HSE06@PBE run on K2NaAlF6 in Fm-3m, +3% biaxial strain in the (110) plane finished: theoretical band gap = 9.09 eV
PBE run on alpha-Si3N4, uniaxial [11-20] strain of -1.5%, laterally clamped finished: theoretical band gap = 4.85 eV; vs lab value: unstrained Si3N4 (P31c): optical gap 5.6 eV (powder, diffuse reflectance edge)
PBE run on Re3O4 in R-3m, at 3 GPa finished: theoretical band gap = 0.00 eV
r2SCAN+D3(BJ) run on In2GaAlSb4 (indium gallium aluminum antimonide) in Cm finished: theoretical band gap = 0.38 eV